crystal & symmetry & system & theory & remark & calculated electronic band gap [eV] & observed \\
\hline
Nb$_4$Mo & #87 & biaxially strained by -1% in the (001) plane & HSEsol & - & 0.00 & - \\
Cs$_2$TeF$_4$Cl$_2$ & #139 & - & r²SCAN & - & 3.41 & - \\
AcKSe2 & R-3m & -1% biaxial strain in the (0001) plane & RS-DDH & - & 3.80 & - \\
Ti$_4$AuAsC$_2$ & #187 & in the Ti$_4$AuAsN$_2$ lattice & HSE06 & - & 0.00 & - \\
LiPbBi & #129 & - & r²SCAN & doubtful: the k-points may have missed a band edge, or a crossing of bands & 0.16 & - \\
CdHg5S4Te2 & P3m1 & +3% uniaxial strain along [11-20], other dimensions held & PBEsol+D3 & - & 0.00 & - \\
InScO$_3$ & #155 & - & HISS & - & 5.44 & - \\
CaAl$_2$Te$_4$ & #97 & - & WC & - & 1.37 & - \\
Al$_2$Se$_3$ & #9 & - & r²SCAN & - & 2.52 & band gap = 3.1 eV \\
MnS & Cmc21 & - & HSE06 & - & 3.75 & - \\
TiTaAlC & #187 & - & PBEsol+DMFT & - & 0.00 & - \\
Al$_2$Te$_2$BrI & #8 & - & DD-r²SCANH & - & 3.58 & - \\